Relaxed structures from a DFT study of Pd on Mo's site in MoS2 (R3m)

They can include metastable forms and reference structures, such as a clean host or a free molecule. Learned potentials proposed many of the starting structures, and made any amorphous part.

A periodic cell (Mo31PdS64, charge -1, atomic moments summing to 0.8 μB), relaxed in r2SCAN+rVV10:
96
Lattice="-12.7017 0 0 -6.3508 -11 0 -6.3508 -3.6667 12.3898" pbc="T T T"
Mo -15.784 -10.987 0.021
Mo -9.619 -10.984 0.022
Mo -12.701 -5.498 0.017
Mo -9.52 -5.497 0.003
Mo -3.182 -5.497 0.004
Mo -11.03 -2.779 0.045
Mo -7.924 -2.757 0.014
Mo -4.776 -2.756 0.014
Mo -1.67 -2.777 0.045
Mo -6.351 -0.012 0.01
Pd -12.7 -0.576 0.144
S -6.353 -9.201 1.454
S -15.897 -9.143 1.536
S -9.51 -9.141 1.538
S -7.928 -6.431 1.537
S -4.774 -6.432 1.537
S -12.703 -9.159 1.554
S -14.293 -6.418 1.561
S -11.112 -6.418 1.562
S -12.701 -3.673 1.575
S -9.476 -3.708 1.588
S -6.35 -3.681 1.566
S -3.224 -3.707 1.588
S -10.971 -0.981 1.637
S -1.727 -0.977 1.636
S -7.901 -0.927 1.588
S -4.8 -0.926 1.589
S -19.053 -11 4.641
S -15.874 -10.999 4.649
S -12.702 -10.998 4.647
S -9.53 -10.999 4.649
S -17.467 -8.252 4.643
S -14.291 -8.252 4.645
S -11.113 -8.252 4.646
S -7.937 -8.252 4.643
S -15.879 -5.502 4.647
S -12.702 -5.502 4.646
S -9.524 -5.502 4.648
S -6.351 -5.501 4.646
S -14.292 -2.754 4.646
S -11.111 -2.754 4.646
S -7.937 -2.748 4.649
S -4.766 -2.748 4.649
Mo -12.702 -12.83 6.205
Mo -20.64 -10.085 6.199
Mo -17.466 -10.085 6.199
Mo -14.288 -10.083 6.202
Mo -11.116 -10.084 6.202
Mo -19.053 -7.335 6.199
Mo -15.879 -7.335 6.2
Mo -12.702 -7.334 6.2
Mo -9.525 -7.335 6.201
Mo -14.29 -4.585 6.202
Mo -11.114 -4.585 6.202
Mo -7.938 -4.583 6.202
Mo -4.764 -4.583 6.202
Mo -15.878 -1.834 6.202
Mo -12.702 -1.836 6.197
Mo -9.526 -1.834 6.202
S -19.053 -11.003 7.754
S -15.878 -11.001 7.758
S -12.702 -10.998 7.76
S -9.526 -11.001 7.758
S -17.467 -8.252 7.755
S -7.937 -8.252 7.756
S -14.29 -8.249 7.755
S -11.114 -8.249 7.756
S -15.88 -5.501 7.758
S -12.702 -5.502 7.755
S -9.524 -5.501 7.758
S -6.351 -5.501 7.757
S -14.289 -2.751 7.755
S -11.116 -2.751 7.755
S -7.938 -2.749 7.76
S -4.765 -2.749 7.76
S -12.704 -12.712 10.746
S -22.218 -12.837 10.83
S -19.054 -12.834 10.842
S -15.89 -12.836 10.83
S -20.633 -10.071 10.841
S -17.473 -10.072 10.841
S -14.299 -10.049 10.816
S -11.105 -10.05 10.817
S -15.856 -7.339 10.841
S -12.7 -7.324 10.836
S -9.546 -7.338 10.842
S -14.265 -4.595 10.832
S -11.136 -4.594 10.833
S -19.052 -7.307 10.888
S -17.415 -4.583 10.916
S -7.986 -4.578 10.918
Mo -14.292 -11.891 12.336
Mo -11.116 -11.893 12.335
Mo -20.641 -11.906 12.388
Mo -17.466 -11.906 12.388
Mo -12.702 -9.156 12.378

A periodic cell (Mo31PdS64, charge +1, atomic moments summing to 0.9 μB), relaxed in r2SCAN+rVV10:
96
Lattice="-12.7017 0 0 -6.3508 -11 0 -6.3508 -3.6667 12.3898" pbc="T T T"
Mo -12.711 -10.993 0.008
Mo -11.112 -8.26 0.02
Mo -15.876 -5.503 0.009
Mo -12.709 -5.5 0.021
Mo -9.539 -5.502 0.004
Mo -4.787 -2.759 0.031
Mo -1.636 -2.762 0.101
Mo -3.202 -0.047 0.101
S -15.893 -9.171 1.506
S -6.352 -9.134 1.483
S -11.121 -0.923 1.473
S -12.713 -9.161 1.568
S -9.508 -9.157 1.583
S -14.293 -6.428 1.568
S -11.118 -6.421 1.573
S -7.941 -6.4 1.555
S -4.77 -6.409 1.553
S -12.688 -3.667 1.587
S -9.522 -3.67 1.557
S -6.377 -3.674 1.57
S -3.228 -3.715 1.601
S -7.949 -0.919 1.552
S -4.835 -0.932 1.598
S -1.778 -1.027 1.727
S -19.057 -10.997 4.645
S -15.885 -10.999 4.645
S -12.709 -10.996 4.648
S -9.535 -10.997 4.646
S -17.472 -8.249 4.646
S -14.296 -8.248 4.647
S -11.117 -8.247 4.646
S -7.939 -8.246 4.644
S -15.882 -5.499 4.649
S -12.706 -5.496 4.646
S -9.528 -5.496 4.644
S -6.355 -5.498 4.647
S -14.296 -2.751 4.646
S -11.116 -2.744 4.644
S -7.944 -2.746 4.647
S -4.769 -2.747 4.648
Mo -19.057 -12.832 6.198
Mo -15.882 -12.83 6.202
Mo -12.708 -12.83 6.202
Mo -9.531 -12.83 6.199
Mo -17.471 -10.082 6.202
Mo -14.298 -10.081 6.2
Mo -11.118 -10.079 6.201
Mo -7.945 -10.081 6.197
Mo -15.883 -7.333 6.201
Mo -12.705 -7.33 6.198
Mo -9.528 -7.328 6.197
Mo -6.355 -7.331 6.202
Mo -14.292 -4.58 6.201
Mo -11.115 -4.579 6.197
Mo -7.942 -4.58 6.199
Mo -4.768 -4.582 6.202
S -19.06 -10.999 7.752
S -15.884 -10.998 7.757
S -12.707 -10.993 7.752
S -9.53 -10.996 7.754
S -17.471 -8.249 7.758
S -14.293 -8.247 7.752
S -11.116 -8.243 7.751
S -7.944 -8.248 7.754
S -15.879 -5.499 7.753
S -12.702 -5.496 7.752
S -9.528 -5.496 7.756
S -6.358 -5.497 7.756
S -14.293 -2.747 7.754
S -11.119 -2.748 7.754
S -7.944 -2.749 7.757
S -4.767 -2.746 7.754
S -12.696 -12.658 10.725
S -17.342 -4.651 10.737
S -22.203 -12.815 10.807
S -19.037 -12.83 10.837
S -20.633 -10.071 10.837
S -17.479 -10.094 10.848
S -14.306 -10.053 10.827
S -11.101 -10.014 10.809
S -15.87 -7.354 10.825
S -12.699 -7.323 10.834
S -14.238 -4.598 10.81
S -15.868 -12.871 10.878
S -19.085 -7.318 10.876
S -9.526 -7.315 10.875
S -11.102 -4.587 10.876
S -7.911 -4.568 10.994
Pd -25.02 -14.417 12.188
Mo -11.115 -11.843 12.337
Mo -15.83 -3.697 12.339
Mo -20.631 -11.91 12.381
Mo -14.302 -11.872 12.379
Mo -12.705 -9.153 12.385
Mo -17.449 -6.457 12.38
Mo -14.29 -6.419 12.385

A periodic cell (Mo15PdS32, charge -2), relaxed in r2SCAN+rVV10 with forces of up to 0.11 eV/Å left:
48
Lattice="6.3508 -3.6667 -6.1949 0 7.3333 -6.1949 6.3508 3.6667 6.1949" pbc="T T T"
S 4.771 1.001 -7.815
S 6.352 3.689 -7.782
S 3.18 3.705 -7.745
S 1.501 6.485 -7.612
Mo 4.813 -0.817 -6.283
Mo 9.489 7.273 -6.284
Mo 3.21 1.854 -6.218
Mo 6.376 1.852 -6.24
Mo 9.513 1.863 -6.236
Mo 4.788 4.591 -6.198
Mo 7.957 4.588 -6.239
Mo 1.615 4.562 -6.145
Mo 3.222 7.361 -6.137
S 6.423 -1.803 -4.787
S 11.165 6.379 -4.789
S 4.795 0.936 -4.678
S 7.954 0.952 -4.658
S 6.385 3.67 -4.672
S 9.526 3.667 -4.659
S 7.964 6.411 -4.672
S 3.223 3.65 -4.632
S 4.817 6.419 -4.634
S 1.713 6.362 -4.53
S 0.062 2.015 -1.674
S 4.671 9.974 -1.677
S 7.897 -0.929 -1.621
S 3.231 1.809 -1.553
S 6.372 1.837 -1.579
S 9.552 1.846 -1.611
S 1.615 4.628 -1.626
S 4.787 4.591 -1.567
S 7.965 4.592 -1.577
S 3.171 7.32 -1.625
S 6.419 7.332 -1.557
S 4.744 -0.905 -1.547
Pd 12.226 0.3 -0.223
Mo 1.702 2.852 -0.05
Mo 4.751 8.136 -0.053
Mo 6.378 -0.005 -0.027
Mo 7.976 2.748 -0.044
Mo 4.8 2.752 -0.015
Mo 6.388 5.499 -0.016
S 6.404 1.837 1.525
S 9.592 1.819 1.465
S 3.213 1.868 1.548
S 4.772 4.599 1.52
S 7.977 4.567 1.528
S 6.36 7.319 1.539

A periodic cell (Mo31PdS64, charge -2), relaxed in r2SCAN+rVV10 with forces of up to 0.14 eV/Å left:
96
Lattice="-12.7017 0 0 -6.3508 -11 0 -6.3508 -3.6667 12.3898" pbc="T T T"
Mo -14.276 -8.25 0.016
Mo -12.693 -5.509 0.016
Mo -9.516 -5.485 0.006
Mo -3.201 -5.481 0.003
Mo -7.942 -2.744 0.024
Mo -6.352 -0.009 0.004
Mo -15.858 -10.976 0.081
Mo -11.117 -2.775 0.08
S -9.485 -9.185 1.501
S -6.3 -9.143 1.454
S -1.569 -0.963 1.451
S -12.678 -9.168 1.556
S -15.866 -9.138 1.577
S -14.294 -6.412 1.562
S -11.099 -6.433 1.557
S -7.928 -6.398 1.552
S -4.765 -6.376 1.58
S -12.718 -3.687 1.575
S -9.509 -3.684 1.586
S -6.347 -3.664 1.558
S -3.206 -3.679 1.578
S -7.914 -0.916 1.585
S -4.768 -0.929 1.554
S -11.021 -0.969 1.689
S -19.051 -10.997 4.628
S -15.876 -10.997 4.629
S -12.701 -10.996 4.634
S -9.523 -10.999 4.631
S -17.468 -8.246 4.633
S -14.29 -8.245 4.631
S -11.112 -8.247 4.63
S -7.935 -8.248 4.632
S -15.88 -5.494 4.631
S -12.702 -5.496 4.632
S -9.527 -5.497 4.635
S -6.353 -5.495 4.638
S -14.292 -2.744 4.634
S -11.113 -2.747 4.63
S -7.94 -2.746 4.634
S -4.765 -2.745 4.638
Mo -19.052 -12.828 6.186
Mo -15.878 -12.829 6.186
Mo -12.705 -12.83 6.191
Mo -9.529 -12.829 6.19
Mo -17.465 -10.081 6.185
Mo -14.292 -10.078 6.187
Mo -11.112 -10.078 6.187
Mo -7.937 -10.081 6.189
Mo -15.879 -7.325 6.186
Mo -12.701 -7.33 6.186
Mo -9.527 -7.332 6.188
Mo -6.353 -7.329 6.19
Mo -14.294 -4.58 6.186
Mo -11.116 -4.579 6.189
Mo -7.941 -4.578 6.192
Mo -4.764 -4.579 6.19
S -19.051 -10.997 7.743
S -15.878 -10.996 7.744
S -12.702 -10.992 7.743
S -9.526 -10.996 7.745
S -17.464 -8.247 7.743
S -14.292 -8.243 7.741
S -11.115 -8.246 7.741
S -7.939 -8.247 7.746
S -15.881 -5.494 7.749
S -12.706 -5.497 7.743
S -9.53 -5.498 7.744
S -14.289 -2.747 7.743
S -11.115 -2.746 7.744
S -7.94 -2.745 7.748
S -4.764 -2.748 7.75
S -6.35 -5.495 7.75
S -19.051 -12.834 10.842
S -15.872 -12.83 10.818
S -12.662 -12.666 10.755
S -17.46 -10.08 10.843
S -14.297 -10.011 10.809
S -11.1 -10.029 10.798
S -9.561 -7.365 10.799
S -12.722 -7.317 10.836
S -8.052 -4.692 10.754
S -11.174 -4.605 10.808
S -22.203 -12.854 10.87
S -20.636 -10.083 10.853
S -19.019 -7.341 10.87
S -15.902 -7.298 10.87
S -14.332 -4.573 10.871
S -17.552 -4.533 10.974
Pd -13.195 -14.374 12.214
Mo -14.261 -11.828 12.342
Mo -9.583 -3.729 12.343
Mo -17.453 -11.921 12.38
Mo -23.733 -11.812 12.376
Mo -12.698 -9.146 12.382
Mo -20.683 -6.533 12.376
Mo -11.125 -6.422 12.382

A periodic cell (Mo31PdS64, atomic moments summing to 1.7 μB), relaxed in r2SCAN+rVV10:
96
Lattice="-12.7017 0 0 -6.3508 -11 0 -6.3508 -3.6667 12.3898" pbc="T T T"
Mo -11.118 -8.251 0.007
Mo -12.707 -5.499 0.005
Mo -4.776 -2.756 0.015
Mo -1.625 -2.76 0.064
Mo -3.201 -0.025 0.059
S -15.897 -9.175 1.512
S -6.377 -9.13 1.495
S -11.096 -0.955 1.49
S -12.714 -9.164 1.553
S -9.523 -9.16 1.563
S -14.295 -6.424 1.553
S -11.117 -6.415 1.559
S -7.941 -6.387 1.562
S -4.771 -6.403 1.555
S -12.694 -3.663 1.563
S -9.506 -3.677 1.56
S -6.363 -3.669 1.561
S -3.208 -3.699 1.576
S -7.933 -0.925 1.552
S -4.805 -0.926 1.576
S -1.736 -1.007 1.688
S -19.056 -11 4.638
S -15.881 -11.001 4.638
S -12.703 -11 4.639
S -9.531 -11 4.638
S -17.469 -8.25 4.639
S -14.293 -8.25 4.636
S -11.115 -8.251 4.638
S -7.938 -8.249 4.639
S -15.879 -5.499 4.639
S -12.705 -5.498 4.638
S -9.527 -5.498 4.638
S -6.352 -5.499 4.641
S -14.293 -2.753 4.638
S -11.114 -2.748 4.64
S -7.939 -2.749 4.641
S -4.764 -2.75 4.639
Mo -17.469 -10.084 6.193
Mo -14.292 -10.082 6.191
Mo -11.116 -10.083 6.194
Mo -7.944 -10.084 6.191
Mo -15.879 -7.333 6.192
Mo -12.703 -7.332 6.19
Mo -9.528 -7.331 6.19
Mo -6.354 -7.332 6.194
Mo -14.292 -4.582 6.195
Mo -11.116 -4.583 6.191
Mo -7.941 -4.583 6.193
Mo -4.765 -4.582 6.195
Mo -12.707 -1.834 6.191
Mo -9.528 -1.833 6.194
Mo -6.352 -1.833 6.194
Mo -3.178 -1.833 6.192
S -19.056 -11 7.746
S -15.88 -10.999 7.747
S -12.705 -10.997 7.746
S -9.528 -11 7.75
S -17.467 -8.25 7.747
S -14.291 -8.25 7.744
S -7.941 -8.25 7.747
S -11.115 -8.247 7.745
S -15.878 -5.502 7.747
S -12.702 -5.5 7.746
S -9.527 -5.499 7.748
S -7.941 -2.751 7.749
S -14.292 -2.75 7.75
S -11.117 -2.75 7.747
S -4.764 -2.749 7.749
S -6.354 -5.5 7.75
S -22.222 -12.825 10.818
S -19.046 -12.831 10.834
S -12.721 -12.694 10.763
S -20.636 -10.076 10.833
S -17.473 -10.086 10.84
S -14.299 -10.046 10.813
S -11.108 -10.031 10.808
S -15.851 -7.358 10.81
S -12.692 -7.325 10.827
S -17.358 -4.663 10.763
S -14.241 -4.599 10.809
S -15.88 -12.862 10.863
S -19.082 -7.318 10.861
S -9.523 -7.32 10.858
S -11.102 -4.585 10.859
S -7.939 -4.58 10.913
Pd -24.97 -14.416 12.253
Mo -15.824 -3.711 12.349
Mo -20.643 -11.914 12.379
Mo -14.322 -11.843 12.375
Mo -11.129 -11.843 12.35
Mo -15.878 -9.164 12.386
Mo -9.536 -9.17 12.387
Mo -12.703 -9.15 12.381
Mo -17.42 -6.478 12.372
Mo -14.28 -6.421 12.38
Mo -12.707 -3.668 12.388

A periodic cell (Mo31PdS64, atomic moments summing to 1.7 μB), relaxed in r2SCAN+rVV10 with forces of up to 0.21 eV/Å left:
96
Lattice="-12.7017 0 0 -6.3508 -11 0 -6.3508 -3.6667 12.3898" pbc="T T T"
Mo -15.796 -11.002 0.023
Mo -12.702 -10.996 0.001
Mo -12.704 -5.495 0.014
Mo -3.175 -5.487 0.001
Mo -7.926 -2.751 0.012
Mo -4.776 -2.752 0.011
Mo -3.257 -0.005 0.021
Mo -11.053 -2.768 0.056
Mo -1.65 -2.77 0.055
Pd -12.704 -0.474 0.217
S -6.349 -9.207 1.426
S -12.702 -9.151 1.547
S -15.906 -9.14 1.521
S -9.496 -9.14 1.518
S -7.926 -6.434 1.522
S -4.777 -6.433 1.524
S -14.295 -6.421 1.557
S -11.11 -6.421 1.555
S -12.7 -3.68 1.586
S -9.48 -3.702 1.587
S -6.351 -3.681 1.564
S -3.221 -3.7 1.588
S -7.893 -0.924 1.585
S -4.81 -0.923 1.584
S -10.965 -0.979 1.659
S -1.74 -0.981 1.661
S -19.052 -10.997 4.642
S -15.874 -10.995 4.646
S -12.701 -10.993 4.641
S -9.529 -10.995 4.646
S -17.467 -8.248 4.644
S -14.291 -8.245 4.643
S -11.112 -8.245 4.643
S -7.936 -8.248 4.643
S -15.879 -5.496 4.647
S -12.702 -5.495 4.645
S -9.524 -5.496 4.646
S -6.351 -5.496 4.646
S -14.291 -2.749 4.646
S -11.112 -2.749 4.645
S -7.936 -2.743 4.646
S -4.765 -2.743 4.646
Mo -19.053 -12.832 6.196
Mo -15.877 -12.83 6.199
Mo -12.703 -12.823 6.2
Mo -9.528 -12.83 6.199
Mo -17.465 -10.082 6.197
Mo -14.288 -10.077 6.196
Mo -11.117 -10.077 6.197
Mo -7.939 -10.081 6.197
Mo -15.879 -7.328 6.198
Mo -12.702 -7.327 6.196
Mo -9.526 -7.328 6.198
Mo -6.352 -7.33 6.197
Mo -14.29 -4.579 6.2
Mo -11.114 -4.579 6.2
Mo -7.938 -4.576 6.199
Mo -4.765 -4.576 6.199
S -19.053 -10.998 7.751
S -15.876 -10.995 7.754
S -12.702 -10.988 7.752
S -9.528 -10.995 7.754
S -17.466 -8.248 7.751
S -14.29 -8.244 7.75
S -11.114 -8.244 7.751
S -7.938 -8.248 7.751
S -15.881 -5.495 7.755
S -12.702 -5.497 7.752
S -9.523 -5.495 7.755
S -6.351 -5.496 7.752
S -14.29 -2.746 7.754
S -11.114 -2.746 7.754
S -7.937 -2.743 7.756
S -4.766 -2.743 7.756
S -12.701 -12.65 10.685
S -22.219 -12.842 10.816
S -19.053 -12.827 10.827
S -15.885 -12.842 10.817
S -20.632 -10.066 10.834
S -17.474 -10.067 10.834
S -14.303 -10.025 10.804
S -11.099 -10.026 10.803
S -15.872 -7.32 10.846
S -12.702 -7.314 10.83
S -9.532 -7.319 10.842
S -14.267 -4.595 10.831
S -11.138 -4.595 10.829
S -19.051 -7.298 10.89
S -17.446 -4.555 10.94
S -7.957 -4.558 10.935
Mo -14.283 -11.877 12.3
Mo -11.118 -11.875 12.301
Mo -20.641 -11.907 12.378
Mo -17.466 -11.907 12.378
Mo -15.878 -9.157 12.388
Mo -12.701 -9.149 12.367

A periodic cell (Mo31PdS64, charge -3, atomic moments summing to 0.9 μB), relaxed in r2SCAN+rVV10:
96
Lattice="-12.7017 0 0 -6.3508 -11 0 -6.3508 -3.6667 12.3898" pbc="T T T"
Mo -14.282 -8.252 0.02
Mo -11.113 -8.251 0.013
Mo -7.937 -8.141 0.004
Mo -4.706 -8.133 0.01
Mo -12.692 -5.5 0.022
Mo -9.509 -5.484 0.016
Mo -6.343 -5.474 0.01
Mo -3.194 -5.483 0.014
Mo -14.342 -2.843 0.012
Mo -11.073 -2.776 0.034
Mo -4.774 -2.759 0.01
Mo -7.925 -2.749 0.019
Mo -9.48 -0.02 0.03
Mo -6.351 -0.014 0.014
Mo -3.256 -0.043 0.004
S -9.513 -9.166 1.543
S -15.881 -9.173 1.557
S -12.696 -9.169 1.568
S -6.31 -9.074 1.55
S -14.293 -6.413 1.572
S -11.105 -6.418 1.57
S -7.932 -6.371 1.582
S -4.76 -6.363 1.598
S -12.695 -3.659 1.562
S -9.501 -3.675 1.584
S -6.346 -3.661 1.576
S -3.208 -3.685 1.592
S -1.633 -0.978 1.552
S -11.045 -0.95 1.6
S -7.914 -0.924 1.586
S -4.792 -0.932 1.579
S -19.05 -10.995 4.606
S -15.875 -10.999 4.609
S -12.697 -10.995 4.618
S -9.522 -10.997 4.615
S -17.464 -8.242 4.614
S -14.286 -8.246 4.613
S -11.109 -8.246 4.614
S -7.935 -8.246 4.616
S -15.876 -5.494 4.609
S -12.697 -5.497 4.614
S -9.523 -5.498 4.62
S -6.348 -5.495 4.62
S -14.291 -2.745 4.615
S -11.109 -2.745 4.609
S -7.935 -2.746 4.617
S -4.76 -2.745 4.621
Mo -17.463 -10.081 6.165
Mo -14.289 -10.079 6.17
Mo -11.108 -10.077 6.173
Mo -7.934 -10.08 6.17
Mo -15.874 -7.322 6.168
Mo -12.697 -7.331 6.169
Mo -9.524 -7.332 6.173
Mo -6.349 -7.328 6.172
Mo -14.292 -4.582 6.168
Mo -11.111 -4.578 6.171
Mo -7.936 -4.577 6.176
Mo -4.757 -4.58 6.174
Mo -12.698 -1.827 6.165
Mo -9.524 -1.828 6.168
Mo -6.35 -1.831 6.175
Mo -3.175 -1.828 6.173
S -19.046 -10.997 7.724
S -15.876 -10.996 7.724
S -12.701 -10.994 7.728
S -9.522 -10.996 7.731
S -17.459 -8.246 7.725
S -14.289 -8.245 7.724
S -11.113 -8.245 7.728
S -7.934 -8.247 7.73
S -15.875 -5.495 7.732
S -12.702 -5.495 7.724
S -9.525 -5.495 7.729
S -6.344 -5.494 7.734
S -14.285 -2.748 7.726
S -11.112 -2.744 7.724
S -7.937 -2.745 7.731
S -4.761 -2.749 7.734
S -12.661 -12.72 10.836
S -14.289 -10.027 10.827
S -11.106 -10.027 10.815
S -9.557 -7.356 10.821
S -12.705 -7.323 10.841
S -7.998 -4.656 10.836
S -14.282 -4.59 10.846
S -11.151 -4.6 10.829
S -22.224 -12.851 10.874
S -19.052 -12.831 10.852
S -15.873 -12.828 10.862
S -20.638 -10.081 10.858
S -17.461 -10.079 10.854
S -19.03 -7.326 10.875
S -15.864 -7.328 10.853
S -17.398 -4.615 10.855
Pd -13.235 -14.343 12.381

A periodic cell (Mo31PdS64, charge -1, atomic moments summing to 0.8 μB), relaxed in r2SCAN+rVV10:
96
Lattice="-12.7017 0 0 -6.3508 -11 0 -6.3508 -3.6667 12.3898" pbc="T T T"
Mo -11.115 -8.252 0.003
Mo -12.707 -5.502 0.003
Mo -9.514 -5.487 -0.001
Mo -14.3 -2.76 0.02
Mo -4.768 -2.747 0.004
Mo -3.185 -0.015 0.02
S -15.888 -9.169 1.529
S -6.365 -9.066 1.541
S -11.063 -0.968 1.532
S -12.705 -9.164 1.553
S -9.523 -9.167 1.553
S -14.293 -6.418 1.553
S -11.111 -6.416 1.553
S -7.938 -6.378 1.568
S -4.76 -6.371 1.565
S -12.704 -3.673 1.556
S -9.505 -3.676 1.568
S -6.35 -3.658 1.559
S -3.183 -3.67 1.56
S -1.651 -0.955 1.599
S -7.908 -0.928 1.564
S -4.775 -0.916 1.559
S -19.051 -10.994 4.635
S -15.874 -10.996 4.637
S -12.698 -10.996 4.638
S -9.524 -10.996 4.635
S -17.463 -8.243 4.638
S -14.287 -8.245 4.636
S -11.11 -8.245 4.636
S -7.935 -8.243 4.639
S -15.875 -5.494 4.638
S -12.699 -5.493 4.637
S -9.522 -5.494 4.638
S -6.348 -5.494 4.641
S -14.288 -2.745 4.635
S -11.109 -2.744 4.64
S -7.935 -2.745 4.642
S -4.76 -2.745 4.639
Mo -19.052 -12.828 6.19
Mo -15.874 -12.828 6.194
Mo -12.699 -12.828 6.194
Mo -9.524 -12.827 6.191
Mo -17.463 -10.078 6.191
Mo -14.286 -10.078 6.191
Mo -11.11 -10.077 6.192
Mo -7.938 -10.078 6.19
Mo -15.874 -7.327 6.193
Mo -12.698 -7.327 6.19
Mo -9.524 -7.325 6.192
Mo -6.349 -7.327 6.194
Mo -14.287 -4.577 6.193
Mo -11.11 -4.579 6.192
Mo -7.938 -4.579 6.195
Mo -4.761 -4.578 6.195
S -19.05 -10.994 7.745
S -15.875 -10.994 7.747
S -12.698 -10.993 7.748
S -9.523 -10.995 7.748
S -17.462 -8.245 7.748
S -14.285 -8.245 7.746
S -11.111 -8.243 7.747
S -7.937 -8.245 7.748
S -15.873 -5.495 7.749
S -12.698 -5.495 7.747
S -14.287 -2.744 7.748
S -11.113 -2.745 7.748
S -4.76 -2.744 7.75
S -9.524 -5.494 7.753
S -6.35 -5.495 7.753
S -7.936 -2.746 7.752
S -22.229 -12.83 10.842
S -19.049 -12.829 10.837
S -12.715 -12.703 10.807
S -20.639 -10.08 10.837
S -17.464 -10.084 10.842
S -14.293 -10.044 10.817
S -11.105 -10.026 10.815
S -19.066 -7.336 10.846
S -15.856 -7.347 10.816
S -12.693 -7.321 10.828
S -9.521 -7.322 10.844
S -17.387 -4.649 10.817
S -14.246 -4.597 10.816
S -11.107 -4.579 10.845
S -15.876 -12.845 10.85
S -7.947 -4.588 10.868
Pd -24.897 -14.356 12.349
Mo -20.64 -11.913 12.386
Mo -14.336 -11.835 12.386
Mo -11.127 -11.817 12.376
Mo -9.533 -9.156 12.388
Mo -12.698 -9.141 12.386
Mo -17.437 -6.498 12.385
Mo -14.277 -6.416 12.386
Mo -15.811 -3.72 12.377
Mo -12.704 -3.668 12.388

A periodic cell (Mo31PdS64, charge +1, atomic moments summing to 0.9 μB), relaxed in r2SCAN+rVV10:
96
Lattice="-12.7017 0 0 -6.3508 -11 0 -6.3508 -3.6667 12.3898" pbc="T T T"
Mo -14.283 -8.241 0.002
Mo -7.963 -8.211 0.002
Mo -4.77 -8.181 0.025
Mo -6.349 -5.487 -0.001
Mo -11.084 -2.78 0.002
Mo -7.923 -2.751 -0.001
Mo -9.464 -0.036 0.025
Pd -18.629 -10.775 0.117
S -9.524 -9.19 1.525
S -11.127 -6.418 1.546
S -3.182 -3.664 1.533
S -12.722 -3.638 1.522
S -4.764 -0.922 1.535
S -1.605 -0.924 1.476
S -15.861 -9.155 1.563
S -12.693 -9.162 1.553
S -6.347 -9.042 1.622
S -14.283 -6.404 1.553
S -7.946 -6.397 1.558
S -4.755 -6.37 1.576
S -9.51 -3.682 1.556
S -6.346 -3.665 1.56
S -10.986 -0.98 1.626
S -7.889 -0.93 1.575
S -19.052 -10.998 4.638
S -15.873 -10.999 4.641
S -12.701 -11 4.641
S -9.525 -11 4.638
S -11.113 -8.25 4.638
S -17.463 -8.246 4.641
S -14.289 -8.249 4.641
S -7.939 -8.247 4.641
S -15.877 -5.498 4.641
S -12.703 -5.498 4.639
S -9.526 -5.499 4.636
S -6.352 -5.499 4.641
S -7.939 -2.75 4.641
S -14.289 -2.748 4.638
S -11.112 -2.75 4.641
S -4.762 -2.749 4.64
Mo -15.876 -12.832 6.194
Mo -17.464 -10.081 6.192
Mo -14.289 -10.082 6.195
Mo -11.114 -10.083 6.193
Mo -7.939 -10.082 6.191
Mo -15.877 -7.331 6.195
Mo -12.703 -7.332 6.192
Mo -9.528 -7.33 6.191
Mo -6.351 -7.331 6.194
Mo -14.291 -4.581 6.194
Mo -11.114 -4.583 6.191
Mo -7.941 -4.583 6.194
Mo -4.765 -4.582 6.193
Mo -12.701 -1.832 6.191
Mo -6.352 -1.834 6.193
Mo -3.175 -1.832 6.191
S -19.052 -10.999 7.745
S -15.877 -10.998 7.748
S -12.7 -11.002 7.749
S -9.524 -10.999 7.746
S -17.465 -8.248 7.748
S -14.289 -8.249 7.748
S -11.113 -8.25 7.745
S -7.939 -8.249 7.747
S -15.878 -5.497 7.749
S -12.702 -5.499 7.745
S -9.529 -5.501 7.745
S -6.352 -5.499 7.748
S -11.114 -2.75 7.747
S -7.939 -2.751 7.748
S -14.288 -2.748 7.746
S -4.762 -2.749 7.745
S -8.079 -4.662 10.723
S -19.058 -12.828 10.827
S -15.869 -12.829 10.819
S -20.64 -10.084 10.826
S -17.472 -10.082 10.825
S -14.29 -10.071 10.834
S -11.118 -10.07 10.825
S -9.564 -7.369 10.806
S -19.046 -7.316 10.82
S -15.863 -7.34 10.835
S -12.713 -7.341 10.819
S -14.274 -4.591 10.826
S -11.161 -4.595 10.807
S -22.234 -12.834 10.864
S -12.704 -12.795 10.871
S -17.417 -4.607 10.865
Mo -7.996 -6.409 12.327
Mo -9.553 -3.705 12.329
Mo -19.056 -14.663 12.384
Mo -17.465 -11.92 12.377
Mo -19.061 -9.153 12.377
Mo -15.884 -9.17 12.386
Mo -9.531 -9.173 12.383
Mo -11.131 -6.425 12.37
